{"formula": "Co₃Lu", "sg": "R3̄m, rhombohedral", "xc": "DFT (PBEsol)", "spin moment at the Lu site [μ_B]": 0.14, "spin moment at the Co site [μ_B]": 1.47}
{"formula": "C15 Fe₂Lu", "sg": "Fd3̄m, cubic", "lab value": "ordered moment = 1.7 μB (for Fe, by neutron diffraction)", "xc": "RPBE", "spin moment at the Lu site [μ_B]": 0.31, "spin moment at the Fe site [μ_B]": 2.02}